Computed values

compound  symmetry  case  experiment  method  remark  result
ordered In₀.₅Al₀.₅GaS₃  Cm, #8  -  -  PBEsol  -  energy of formation -0.75 eV/atom
AgAlSe2  R-3m  -  AgAlSe2 (I-42d): volume 23.83 Å³/atom (diffraction)  r²SCAN  -  volume 23.1 Å³/atom
HfGe  P63/mmc  started as wurtzite  -  r²SCAN  -  density of states within about 0.2 eV of the Fermi level 0.154 states/eV per atom; Drude plasma energy (mean over directions) 2.227 eV; Drude plasma energy (in the basal plane) 1.641 eV; Drude plasma energy (along c) 3.080 eV; resistivity times mean free path, ρλ (mean over directions) 61.13 10⁻¹⁶ Ω m²; resistivity times mean free path, ρλ (in the basal plane) 100.4 10⁻¹⁶ Ω m²
WV₂C₂Si  P6₃/mmc, #194  -  -  PBEsol  -  energy of formation -0.37 eV/atom
1T-Gd₂CCl₂  P3̄m1, #164  -  -  HSE06+D3(BJ)  -  largest spin moment on one atom 7.005 μB
PbSc₂S₄  R3̄m, #166  -  -  rev-vdW-DF2  -  energy of formation -1.63 eV/atom
Zn₂Sb₂O₇  C2/m, #12  -  -  HSEsol  -  calculated band gap 3.32 eV
NbW₃MoC₅  P3m1, #156  -  -  HISS  -  calculated band gap 0.00 eV
ordered AlSe₀.₅S₀.₅  R3m, #160  -  -  SCAN+rVV10  doubtful: it relaxed to a cell whose proportions differ from the given one's by over 8%  volume 21.6 Å³/atom
Ga₂Se₂Te  I4₁md, #109  +4.5% biaxial strain in the (100) plane, other dimensions held  -  PBEsol  -  lowest optical phonon at the zone centre (negative if imaginary) 30.43 cm⁻¹; mean electronic relative permittivity 6.778; long-wavelength refractive index (mean over directions) 2.603
CO2  R-3m  at 1.5 GPa  CO2 (Pa-3) at ambient pressure: volume 14.82 Å³/atom (150 K, diffraction)  MACE-MPA-0+D3(BJ) (machine-learned potential)  -  volume 14.8 Å³/atom
Mn₂OsSn  F4̄3m, #216  on the lattice of Mn2FeSn  -  r²SCAN  -  density of states within about 0.2 eV of the Fermi level 0.495 states/eV per atom; mean Fermi velocity 3.571 10⁵ m/s; spin polarisation near the Fermi level -16.63 %; largest spin moment on one atom 3.970 μB
Ga₆P₄AsSb  P3m1, #156  -  -  PBEsol  -  volume 21.8 Å³/atom
ordered Mg₀.₅Zn₀.₂₅Cd₀.₂₅Se  Cm, #8  +3% biaxial strain in the (010) plane, other dimensions held  -  LDA  -  energy relative to the unstrained cell 16.93 meV/atom; mean in-plane stress, positive in tension 3.367 GPa
vanadium diboride  R3̄m, #166  -  VB2 (P6/mmm): volume 7.93 Å³/atom (295 K, diffraction)  r²SCAN-L  -  volume 8.8 Å³/atom
LaScCN₂O₂  P3m1, #156  on the lattice of LaYCN2O2  -  HSE06  -  calculated smallest direct gap 4.435 eV
BaSr₂S₃  Immm, #71  -  -  r²SCAN  -  lowest optical phonon at the zone centre (negative if imaginary) 85.77 cm⁻¹; mean electronic relative permittivity 4.321; long-wavelength refractive index (mean over directions) 2.079
ordered Mg₀.₇₅Zn₀.₂₅O  P4/nmm, #129  -2.25% biaxial strain in the (001) plane, other dimensions held  -  PBEsol  -  energy relative to the unstrained cell 13.20 meV/atom; mean in-plane stress, positive in tension -10.29 GPa
ordered HfIn₀.₅Ga₀.₅  P4/mmm, #123  -  -  WC  -  lowest optical phonon at the zone centre (negative if imaginary) 80.54 cm⁻¹
Sr₂SeS₂  C2/m, #12  on the lattice of Ba2SeS2  -  HSE06  -  calculated band gap 2.07 eV
ordered Al₁.₅Ga₀.₅PBi  C2, #5  -  -  MS2  doubtful: it includes the strain energy of another functional's geometry  energy of mixing from Al2PBi and Ga2PBi in the I-42d structure 1.410 meV/atom
In3BP4  P-4m2  -  -  r²SCAN  -  lowest optical phonon at the zone centre (negative if imaginary) 53.34 cm⁻¹; mean lattice thermal conductivity at 300 K 6.521 W/(m K); lattice thermal conductivity across the c axis at 300 K 7.020 W/(m K); mean lattice thermal conductivity at 300 K with a single isotope of each element 6.535 W/(m K)
6H-SiC  P63mc  -0.5% biaxial strain in the (10-10) plane  unstrained SiC (6H, P63mc): band gap 2.9 eV  r²SCAN  -  calculated band gap 2.35 eV
ordered RbAlSi₀.₅Ge₀.₅  Amm2, #38  -  -  r²SCANh  -  calculated band gap 0.81 eV